Computed values

Crystal & Symmetry & System & experiment & Functional & Volume per atom [Å^3/atom] \\
\hline
trigonal lead dichloride (PbCl2) & P3m1 & - & PbCl2 (Pnma): volume 25.91 Å³/atom (diffraction) & LDA & 28 \\
hexagonal tungsten monocarbide & P-6m2 & -1.5% equibiaxial strain in (0001) & unstrained WC (P-6m2): volume 10.32 Å³/atom (diffraction) & PBEsol & 10 \\
tetragonal Hf2In2O5Se2 & I4/mmm & at 4 GPa & - & PBEsol & 16 \\
L10 FePt & - & - & volume 13.80 Å³/atom (diffraction) & AM05 & 13 \\
cubic Ga4AsN3 & P-43m & - & - & PBEsol & 14 \\
tetragonal ordered SrZr0.5Ti0.5O3 & I4/m & - & - & PBEsol & 13 \\
rhombohedral Au3Ba2Sb3O8 & R32 & at 5 GPa & - & MACE-MPA-0 (machine-learned potential) & 16 \\
monoclinic ordered Sn0.125Ge0.875Se & Cm & - & - & optB88-vdW & 26 \\
trigonal CdPbSSe & P3m1 & ε_[11-20] = -0.5%, uniaxial & - & r2SCAN & 25 \\
cubic beryllium sulphate (BeSO4) & F-43m & - & BeSO4 (I-4): volume 11.59 Å³/atom (diffraction) & PBE & 15 \\
monoclinic nickel(II) tungstate (NiWO4) & P2/c & - & volume 10.65 Å³/atom (diffraction) & PBE & 11 \\
rhombohedral ZnSiSb2 & R3m & - & - & r²SCAN+rVV10 & 27 \\
27R-carborundum & - & ε_[11-20] = -1.6%, uniaxial & unstrained SiC (27-layer polytype, R3m): volume 10.34 Å³/atom (diffraction) & PBEsol & 10 \\
trigonal ordered Hg0.5Zn0.5Se & P3m1 & - & - & PBEsol & 26 \\
Ga3ScO6 & Cm & -3.6% biaxial strain in the (001) plane & - & MACE-MPA-0 (machine-learned potential) & 11 \\
trigonal Cu6SeS5 & P3m1 & - & - & PET-OMat-S (machine-learned potential) & 18 \\